| formula | symmetry | system | lab value | theory | remark | result |
|---|---|---|---|---|---|---|
| indium arsenide (InAs) | - | biaxial ε_∥ = -3%, (001) plane | unstrained InAs (F-43m): highest zone-centre phonon = 214.8 cm⁻¹ | DFT (PBEsol) | without LO-TO splitting | highest phonon wavenumber at q = 0 (without LO–TO splitting) 218 cm^-1 |
| L1₁-ordered PtCu | - | +1% uniaxial strain parallel to [0001] | - | PET-OMat-S (machine-learned potential) | - | energy relative to the unstrained structure 0.926 meV atom⁻¹; σ (uniaxial, tension positive) 2.228 GPa |
| ordered InSbS1.5Te1.5 | Cm | - | - | PET-OMat-S+D3(BJ) (machine-learned potential) | without LO-TO splitting | highest phonon wavenumber at q = 0 (without LO–TO splitting) 271 cm^-1 |
| zinc oxide (ZnO) | - | atomically thin sheet, constrained to the NiO lattice | - | DFT-LDA | - | E_vac − E_CBM 3.0 eV |